Calculated properties

DFT (r2SCAN) gives NaYIn$_2$Br$_6$ in R3 (applied [0001]–[11$\bar{2}$0] shear of +3.6%) an average nearest-neighbor distance of 2.895 Å, a minimum distance from Br to its nearest neighbors of 2.771 Å and a longest Br bond length in the first coordination shell of 3.463 Å.

DFT-PBEsol predicts that Zn$_2$GaNO$_2$ in Cmc2$_1$ (remark: without LO-TO splitting) has an ω$_{max}$(Γ) of 702 cm-1.

r2SCAN+SOC predicts that ZrTiIr$_6$ in P4/mmm has a density of electronic states g(E) within roughly 0.2 eV on either side of the Fermi level of 0.672 states/eV per atom.

DSH predicts that rhombohedral BiFeO$_3$ in R3c ((10$\bar{1}$0) plane strained biaxially by +2%, remaining dimensions unchanged) has a total magnetic moment per atom of 0.00 μB per atom. Measurements on BiFeO3 (perovskite) find a saturation moment per atom of 0.01 μB (in a saturating field, 5 K, weak ferromagnetism of canted antiferromagnet, epitaxial film, SQUID magnetometry).

DFT (r2SCAN) predicts that V$_3$AlC$_2$ in P6$_3$/mmc has a ρ$_{ph}$(300 K) in the ab plane of 18.81 μΩ·cm, a phonon-induced electrical resistivity in the c direction at 300 K of 58.24 μΩ·cm, an e-ph coupling constant of 0.278 and an electronic MFP λ$_e$ (T = 300 K) of 6.673 nm.

AM05 predicts that Cs$_2$KRbAu$_2$P$_2$ in Pm has a formation energy from the elements of -0.41 eV/atom.

hybrid DFT (HSE06) predicts that BaSr$_2$Mg in P4/mmm has a V/N of 50.1 Å3/atom.

PET-MAD-S 1.6 (machine-learned potential) predicts that InGaB$_2$P$_4$ in Amm2 has a V/N of 16.8 Å3/atom.

hybrid DFT (HSE06) gives Mn$_4$Pd$_4$BiSb$_3$ in P$\bar{4}$3m a V/N of 20.6 Å3/atom.

mBEEF gives In$_4$AlSb$_5$ in Imm2 a formation energy from the elements of -0.21 eV/atom.

hybrid DFT (HSE06) predicts that TiGeO$_4$ in I$\bar{4}$m2 has a theoretical minimum direct energy gap of 4.268 eV.

DFT (LDA) gives AgAlTe$_2$ in Pmn2$_1$ a V/N of 29.4 Å3/atom. When AgAlTe2 (I-42d) is measured, the volume is 29.31 Å³/atom (diffraction).